DFT results

triclinic Pd1 Pt1 S8 Sn2 in P1̄, No. 2, (100) plane strained biaxially by +3.6%, remaining dimensions unchanged by optB88-vdW → calculated VBM–CBM gap 0.48 eV
hexagonal Br2 I1 Li1 in P6₃/mmc, No. 194 by BEEF-vdW → wavenumber of the lowest-lying optical phonon at the Brillouin zone centre (negative if imaginary) 30.84 cm-1
triclinic S3 Se1 Sn2 in P1̄, No. 2, ε_biax = +0.8% in the (100) plane by CHGNet 0.3.0+D3(BJ) (machine-learned potential) → atomic volume 23.2 Å³/atom
cubic Hf1 Nb3 P4 in Pm3̄m, No. 221 by r2SCAN-L → ΔHf -0.80 eV per atom
triclinic Au2 Br5 I3 Tl2 in P1, No. 1, ε_biax = +1.5% in the (001) plane by rVV10 → atomic volume 36.1 Å³/atom
tetragonal As4 Cd1 Ge2 Mg1 in I4̄, No. 82, +1% strain applied along the [100] axis by PET-OMat-S (machine-learned potential) → strain-induced change in total energy 0.452 meV/atom, uniaxial normal stress (compression negative) 0.536 GPa
monoclinic Mo2 S1 Se5 W1 in Cm, No. 8 by BEEF-vdW → hole effective mass (harmonic mean over directions) 1.143 m_0
GaB2As3 in P3m1 by PET-OMAD-S (machine-learned potential) → mean κ_lat (T = 300 K) 50.35 W/(m·K), lattice thermal conductivity perpendicular to the c axis at 300 K 61.75 W/(m·K), lattice thermal conductivity κL along c at 300 K 27.57 W/(m·K), Tr(κL)/3 at 300 K with zero isotopic mass variance 51.55 W/(m·K)
trigonal F6 Sn1 Sr1 in P312, No. 149, +3.6% [112̄0]/[11̄00] shear strain by WC → strain-induced change in total energy 0.405 meV/atom, shear component of the stress tensor 0.213 GPa
tetragonal F2 S1 Sr2 in I4/mmm, No. 139 by PBEsol → compression modulus 58 GPa
cubic Cu3 S4 Sb1 in P4̄3m, No. 215, +1.2% strain applied along the [111] axis by PBEsol → wavenumber of the lowest-lying optical phonon at the Brillouin zone centre (negative if imaginary) 72.68 cm-1
orthorhombic Pb1 Ta3 in Cmcm, No. 63 by HISS → atomic volume 18.9 Å³/atom
monoclinic S3 Se1 Sn2 Zn2 in Cm, No. 8 by PBEsol → ΔHf -0.50 eV per atom
cubic CdS in F4̄3m, No. 216 by TPSS → atomic volume 26.2 Å³/atom [expt.: volume = 24.81 Å³/atom (diffraction)]
tetragonal WO₃ in P4/ncc, No. 130 by PBEsol → calculated VBM–CBM gap 1.04 eV [expt.: WO3 (monoclinic, P21/c): band gap = 2.8 eV]
triclinic B1 Cu2 In1 Se1 Te3 in P1, No. 1 by r2SCAN → atomic volume 24.5 Å³/atom
rhombohedral Na1 Rh1 Se2 in R3̄m, No. 166, in the NaRhS₂ lattice by HSE06 → calculated smallest valence-to-conduction band gap at the same k-point 1.989 eV
trigonal Ag2 Al1 In1 O4 in P3̄m1, No. 164 by MACE-MPA-0+D3(BJ) (machine-learned potential) → ΔHf -1.59 eV per atom
orthorhombic Ba2 Cu3 S5 in Cmmm, No. 65 by MACE-MPA-0 (machine-learned potential) → shear modulus (VRH average) 14.16 GPa, isotropic Young's modulus in the Voigt–Reuss–Hill (VRH) scheme 38.75 GPa, Poisson's ratio (Voigt–Reuss–Hill average) 0.369, speed of sound (longitudinal, polycrystalline) 3.995 km/s, polycrystalline transverse sound velocity 1.822 km/s, elastic Debye temperature θD 210.9 K
hexagonal Al3 Co1 Sn2 Y3 in P6̄2m, No. 189 by PBEsol → atomic volume 20.8 Å³/atom
Hg2CuTi-type Ti₂CoSi, in the Ti₂CoGa lattice by LDA → wavenumber of the lowest-lying optical phonon at the Brillouin zone centre (negative if imaginary) 187.4 cm-1
rock-salt CaO in Fm3̄m, No. 225, ε_biax = -1.6% in the (111) plane by r2SCAN+D3(BJ)-ATM (remark: without LO-TO splitting) → top zone-centre optical mode 309 cm-1 [expt.: unstrained CaO (Fm-3m): highest zone-centre phonon = 295 cm⁻¹ (infrared dielectric response)]
Ir5Ni in P4/mmm, -1% biaxial strain in the (110) plane by PBEsol → atomic volume 13.3 Å³/atom
monoclinic Cs2 Nb1 Rb1 Se3 Te1 in Cm, No. 8 by r2SCAN → highest phonon frequency at q = 0 for the cell used in the calculation 317.9 cm-1, mixing energy relative to Rb₃NbSe₃Te and Cs₃NbSe₃Te in the R3m structure 1.155 meV/atom
tetragonal B2 N1 P1 in I4̄2d, No. 122, +2% strain applied along the [100] axis by r2SCAN-L → strain-induced change in total energy 4.660 meV/atom, uniaxial normal stress (compression negative) 8.990 GPa
monoclinic Cd1 Cu2 Se3 Sn1 Te1 in Cm, No. 8 by LDA → compression modulus 63 GPa
tetragonal Ca1 Li1 Sr1 in P4/nmm, No. 129 by HSE06 (remark: doubtful) → average DOS within approximately ±0.2 eV of the Fermi level 0.865 states/eV per atom
monoclinic H4 Li4 O1 S3 in Pm, No. 6 by r2SCAN → ΔHf -1.05 eV per atom
trigonal Mo1 S6 Ta1 Zr1 in P3m1, No. 156 by r2SCAN+D3(BJ) → ΔHf -1.27 eV per atom
cubic Cd1 Mg3 Te4 in P4̄3m, No. 215, under an applied pressure of 2 GPa by PBEsol → atomic volume 32.0 Å³/atom
hexagonal In1 Pt3 Sb1 in P6̄m2, No. 187 by HSE06 → wavenumber of the lowest-lying optical phonon at the Brillouin zone centre (negative if imaginary) 42.58 cm-1
monoclinic As1 Bi1 Lu4 P1 Sb1 in P2/m, No. 10 by r2SCAN → atomic volume 25.1 Å³/atom